Simulation summary

With r2SCAN+rVV10, we obtain for half-Heusler TiPtSn a ρ of 10.23 g/cc, a decomposition energy (negative if stable) of -244 meV/atom and an atomization energy per atom of 5.77 eV atom⁻¹.

With r2SCAN, we obtain for tetragonal LiAlS<sub>2</sub> (lithium aluminum disulfide) in I-42d, no. 122 a K<sub>0</sub> of 49 GPa.

Calculations on tetragonal Bi2 Ni1 Pd1 Sr1 in P4/nmm, no. 129 with r2SCAN+rVV10 yield a ρ of 9.47 g/cc, an atomization energy per atom of 3.75 eV atom⁻¹ and a density of states at the Fermi level of 0.48 per eV per atom.

With HSE06 with spin-orbit coupling, we obtain for rhombohedral Ag3 Mg2 O6 Sb1 in R-3c, no. 167 a DOS effective mass of electrons in the n region of 0.49 m0 and a calculated difference between the lowest direct and fundamental band gaps (E<sub>dir</sub> − E<sub>g</sub>) of 0.00 eV.

With r2SCAN, we obtain for orthorhombic As4 K2 Si1 Zn3 in C222, no. 21 a mean atomic volume of 23.3 Å³ per atom.

Calculations on gamma-InSe in R3m with DD-RSH-CAM with spin-orbit coupling yield a calculated DD-RSH-CAM minimum direct gap minus fundamental gap of 0.00 eV.

Calculations on the (100) surface of tetragonal Ga2 Mg1 Y2 in P4/mbm, no. 127 with PBEsol yield a γ<sub>surf</sub> of 1.36 J/m^2.

Calculations on orthorhombic Nb8 O14 Ra1 in Pbam, no. 55 with HSE06 yield a calculated band gap of 0.86 eV.

With HSE06, without spin-orbit coupling, we obtain for monoclinic CaAl<sub>2</sub>O<sub>4</sub> (calcium monoaluminate) in P2<sub>1</sub>, no. 4 (wavelength: 193, thickness: 2000, diameter: 50, bias: 3, gap: HSE06, bands: semilocal) a calculated energy gap of the photodiode's absorbing layer of 6.01 eV.

With r2SCAN+rVV10, we obtain for Ag2CdSnTe3Se in Cm an elastic shear modulus of 12 GPa and an E-modulus of 34 GPa.

With r2SCAN+rVV10, we obtain for monoclinic Ga4 O7 Sr1 in C2/c, no. 15 a K<sub>0</sub> of 103 GPa.

Calculations on trigonal Y<sub>2</sub>CH<sub>2</sub> in P-3m1, no. 164 with optB86b-vdW yield a mean atomic volume of 13.8 Å³ per atom. Experiment gives it a volume of 13.88 Å³/atom (diffraction).

Calculations on Ag4GeO4 in P42/n with Boltzmann equation in r2SCAN yield a coherence fraction κ<sub>C</sub>/(κ<sub>P</sub> + κ<sub>C</sub>) at room temperature from r2SCAN BTE calculations of 32.57 %, a κ<sub>ph</sub> anisotropy ratio (max/min, 300 K, r2SCAN-BTE) of 1.61, a smallest eigenvalue of the κ<sub>L</sub> tensor at room temperature (r2SCAN-BTE) of 0.60 W/m·K, a mean ratio of phonon line width to phonon frequency at room temperature (DFT-BTE, r2SCAN) of 6.00 % and a mean κ<sub>lat</sub> at room temperature obtained by solving the phonon Boltzmann equation with r2SCAN force constants of 0.85 W/m·K.

Calculations on monoclinic In3 S2 Se2 in C2/m, no. 12 (start: PBEsol) with G₀W₀@PBEsol yield an inelastic lifetime τ of 2 eV electrons from PBEsol-based G0W0 of 5.1 fs, a hot-electron inelastic scattering length at 2 eV by G0W0 starting from PBEsol of 2.0 nm, an inelastic lifetime τ of 2 eV holes from PBEsol-based G0W0 of 9.5 fs, a hole inelastic mean free path at 2 eV (G0W0 on top of PBEsol) of 3.6 nm and a hot-electron inelastic scattering length at 5 eV by G0W0 starting from PBEsol of 1.1 nm.

Calculations on orthorhombic ordered AgTe<sub>0.5</sub>S<sub>0.5</sub> in Cmc2<sub>1</sub>, no. 36 with HSE06 yield a calculated band gap of 0.00 eV.

Calculations on monoclinic La4 Mg3 Rh2 in P2/m, no. 10 with r2SCAN yield a formation energy from the elements of -0.45 eV atom⁻¹.